1. TiSe2 (P-3m1): DFT (PBE) formation energy -1.12 eV per atom
2. αII-VO5P: DFT (r2SCAN) calculated least direct gap 2.36 eV
3. ZrNF (Pmmn): r2SCAN+D4 density 5.41 g/cm³
4. Zn2(AsO4)(OH) (Pnnm): r2SCAN+rVV10 formation energy -1.52 eV per atom; vs observed: formation enthalpy -1402 kJ/mol (powder, 298.15 K, acid-solution calorimetry in 5 N HCl)
5. CaLu2CF4 (R-3m): DFT (r2SCAN) volume 13.5 Å³ per atom
6. In4Ir4Sc (R-3m): DFT (r2SCAN) density 12.90 g/cm³, cohesive energy 5.12 eV/atom, states at Fermi level 0.343 per eV per atom
7. AlGa2ScO6 (Pna21): DFT (r2SCAN) volume 10.4 Å³ per atom
8. Hf2Sb2N (P-3m1): DFT (r2SCAN) volume 20.6 Å³ per atom
9. ZnK2SiO4 (I-4): DFT (r2SCAN) formation energy -2.34 eV per atom
10. ZrAsP (P4/nmm): DFT (LDA) volume 17.0 Å³ per atom
11. Tl2Pd (Fm-3m), (111) surface: r2SCAN+rVV10 surface energy 0.71 J/m²
12. Bi2Ni3Sb2 (P-3m1): DFT (r2SCAN) volume 20.5 Å³ per atom